We ran r2SCAN+U on Ni2ScNbO6 [Pc] and found that its largest local moment is 1.67 μ_B, its magnetisation μ0M is 0.00 T and its FM stabilisation energy against the most favourable competing order is -10 meV per magnetic atom.
When BiPaNpO6 [P3m1] is calculated with HSE06 (remark: the magnetic order is undecided), the net spin moment is 0.33 μB per atom.
We ran r2SCAN on NaLiCuOF2 [P1] and found that its heat of formation is -2.24 eV per atom.
We ran r2SCAN on CaSc2O4 [Pnma] and found that its cell volume per atom is 11.7 Å^3/atom. Measurements on it find a volume of 12.20 Å³/atom (diffraction).
We ran r2SCAN on CdNiO2 [R-3m] and found that its cell volume per atom is 10.9 Å^3/atom.
We ran r2SCAN on RuB3 [Pmm2] and found that its crystallographic density Dx is 6.60 g/cm^3, its energy relative to competing phases is 59 meV per atom, its cohesive energy is 6.39 eV per atom and its total DOS at the Fermi energy is 0.15 per eV per atom.
We ran r2SCAN on GaMoO2 [P21/m] (no spin) and found that its heat of formation is -1.56 eV per atom.
We ran r2SCAN+rVV10 on La2WO5(O2) [I4/mcm] and found that its cell volume per atom is 15.9 Å^3/atom.
When rock-salt BaO [Fm-3m] is calculated with diffusion Monte Carlo on cohesion (with LDA's fixed nodes, against r2SCAN), the DMC correction to E_coh is -0.16 eV per atom.
We ran r2SCAN on B2 CoGa [Pm-3m] and found that its G is 93 GPa and its elastic modulus is 239 GPa.
When LuZrMnB6 [P6mm] is calculated with r2SCAN, the largest local moment is 2.98 μ_B, the magnetisation μ0M is 0.37 T, the unsigned degree of spin polarisation at EF is 25 % and the FM stabilisation energy against the most favourable competing order is 4 meV per magnetic atom.
When TbMnAsTe [Pmmn] is calculated with r2SCAN+rVV10, the G is 36 GPa and the elastic modulus is 90 GPa.
We ran r2SCAN+rVV10 on CoC4 [P-3m1] and found that its crystallographic density Dx is 5.29 g/cm^3, its energy relative to competing phases is 167 meV per atom, its cohesive energy is 7.00 eV per atom and its total DOS at the Fermi energy is 0.19 per eV per atom.
When Y6Sc3C2N6 [P-31m] is calculated with r2SCAN+rVV10, the heat of formation is -1.55 eV per atom.
When Ru2O3(SO4) [P-1] is calculated with r2SCAN+rVV10, the largest local moment is 0.70 μ_B and the magnetisation μ0M is 0.00 T.
When NbFe2AlC2(20-21) [P63/mmc] (no spin) is calculated with PBEsol, the surface formation energy is 2.26 J m-2.
We ran r2SCAN on InMo2N3 [P63/mmc] and found that its crystallographic density Dx is 8.15 g/cm^3, its energy relative to competing phases is 69 meV per atom, its cohesive energy is 5.06 eV per atom and its total DOS at the Fermi energy is 0.26 per eV per atom.
When K5Ga2O5(NO3) [P-62c] is calculated with HSE06, the theoretical electronic band gap is 2.77 eV.
When CuTaWO7 [P1] is calculated with r2SCAN+rVV10, the crystallographic density Dx is 7.00 g/cm^3, the energy relative to competing phases is 179 meV per atom and the cohesive energy is 6.10 eV per atom.
We ran r2SCAN on Ba3LaCuAs4 [Pm] and found that its theoretical electronic band gap is 0.00 eV.
We ran r2SCAN on Ba2ReO3N [Immm] and found that its theoretical electronic band gap is 0.00 eV.
We ran r2SCAN+rVV10 on ThCu5Sb3 [P63/mmc] and found that its heat of formation is -0.10 eV per atom.
We ran r2SCAN+U on anatase-type ZrO2 [I41/amd] and found that its theoretical electronic band gap is 4.49 eV. Measurements on ZrO2 (P21/c) find a band gap of 5.5 eV.
We ran r2SCAN+U on Cu2SiO4 [I41/amd] and found that its largest local moment is 0.71 μ_B, its magnetisation μ0M is 0.00 T and its FM stabilisation energy against the most favourable competing order is -7 meV per magnetic atom.
When Cu7PtO6 [C2/m] is calculated with r2SCAN+U, the compression modulus is 142 GPa.
When Mn2FeGeO6 [Pna21] is calculated with r2SCAN+U, the crystallographic density Dx is 5.12 g/cm^3 and the energy relative to competing phases is 100 meV per atom.
We ran r2SCAN+rVV10 on the (100) surface of MnS2 [Pnnm] and found that its workfunction is 6.40 eV.
We ran r2SCAN on TiMn2Pd2 [Immm] and found that its G is 40 GPa and its elastic modulus is 109 GPa.
We ran HSE06 on MgAlH5 [P21/c] and found that its theoretical electronic band gap is 3.74 eV.
We ran r2SCAN on Cr2SnGe [I4/mmm] and found that its heat of formation is 0.16 eV per atom.
We ran r2SCAN+U on majindeite (Mg2Mo3O8) and found that its G is 84 GPa and its elastic modulus is 219 GPa.
We ran r2SCAN+rVV10 on La2Mg2Te5 [P42/nmc] and found that its heat of formation is -1.47 eV per atom.